Simulation summary

DFT (r2SCAN) predicts that Cd10 Gd1 Na1 O8 S4 in P1, triclinic has a computed energy band gap of 0.89 eV.

hybrid DFT (HSE06) predicts that F5 H2 O7 Y7 in R3, rhombohedral has a computed energy band gap of 5.41 eV.

hybrid DFT (HSE06) gives Ba4 Ge5 O22 Ti4 in C2/m, monoclinic a computed energy band gap of 4.04 eV.

DD-r2SCANH with spin-orbit coupling gives As2 Mo1 Te2 in P3m1, trigonal a computed energy band gap of 0.91 eV.

hybrid DFT (HSE06) predicts that As3 Cu1 O12 Zr2 in R-3c, rhombohedral has a computed energy band gap of 3.42 eV.

hybrid DFT (HSE06) gives Ge3 Hg1 In3 O14 Sb1 in R-3m, rhombohedral a computed energy band gap of 2.14 eV.

hybrid DFT (HSE06) gives bismuth indate in R3c, rhombohedral a computed energy band gap of 4.26 eV.

hybrid DFT (HSE06) predicts that gallium vanadate in P3121, trigonal has a computed energy band gap of 5.10 eV.

hybrid DFT (HSE06) gives Ca1 Cs2 F4 in I4/mmm, tetragonal a computed energy band gap of 8.19 eV.

hybrid DFT (HSE06) gives HgZnSeS in R3m a computed energy band gap of 0.74 eV.

hybrid DFT (HSE06) predicts that O3 Rb2 Sn2 in I213, cubic has a computed energy band gap of 2.04 eV.

DFT (r2SCAN) predicts that Au2 B4 Ta3 in Immm, orthorhombic has a computed energy band gap of 0.00 eV.

hybrid DFT (HSE06) gives Ga1 O6 Sn1 Ta1 in Pbcn, orthorhombic a computed energy band gap of 5.07 eV.

r2SCAN+U predicts that orthorhombic chromium molybdate has a computed energy band gap of 2.93 eV.

DFT (r2SCAN) predicts that sodium orthoantimonate in P2/c, monoclinic has a computed energy band gap of 3.07 eV.

r2SCAN+U predicts that Mn1 O16 Rb8 W3 in Pm, monoclinic has a computed energy band gap of 0.62 eV.

GW (G0W0@r2SCAN) gives Au2 Ba1 O4 in I41/a, tetragonal (start: r²SCAN) a computed energy band gap of 3.25 eV.

hybrid DFT (HSE06) gives P1 S1 Se2 Zn2 in C2/m, monoclinic a computed energy band gap of 1.43 eV.

DFT (r2SCAN) gives η2-CuAl a computed energy band gap of 0.00 eV. As measured, it has a band gap of 0 eV (metallic, no gap).

DFT (r2SCAN) predicts that Mg15 O48 Ru1 Ti16 in R3, rhombohedral has a computed energy band gap of 1.46 eV.

r2SCAN+rVV10 predicts that Cs1 Ga3 Pt4 in P4/mmm, tetragonal has a computed energy band gap of 0.00 eV.

hybrid DFT (HSE06) predicts that Ba3SnIr2O9 in P63/mmc has a computed energy band gap of 1.40 eV.

hybrid DFT (HSE06) gives Na3VSe4 in Pna21 a computed energy band gap of 1.81 eV.

DD-r2SCANH with spin-orbit coupling gives ordered Ge0.75Si0.25O2 in P-421m, tetragonal a computed energy band gap of 5.81 eV.

hybrid DFT (HSE06) gives CZTS in I-4, tetragonal a computed energy band gap of 1.43 eV.

hybrid DFT (HSE06) predicts that Al1 Ca2 Cu1 O3 S1 in P4/nmm, tetragonal has a computed energy band gap of 3.24 eV.

hybrid DFT (HSE06) predicts that ordered Mg0.75Hg0.25Se in Pm-3m, cubic has a computed energy band gap of 0.00 eV.

r2SCAN+rVV10 predicts that PdBi in Pmma (no spin) has a computed energy band gap of 0.00 eV. In the lab, PdBi (orthorhombic, Cmc21) shows a band gap of 0 eV (a metal, no gap).

hybrid DFT (HSE06) predicts that Zn2NCl in Pna21 has a computed energy band gap of 3.52 eV. When it is measured, the band gap is 3.21 eV.

r2SCAN+U gives Ca1 Mo2 O4 in Fd-3m, cubic a computed energy band gap of 3.03 eV.

DFT (r2SCAN) predicts that Bi2 Ca1 O6 in P42/mnm, tetragonal has a computed energy band gap of 0.09 eV.

hybrid DFT (HSE06) gives F6 Ga1 In1 Mg1 in Pnma, orthorhombic a computed energy band gap of 5.09 eV.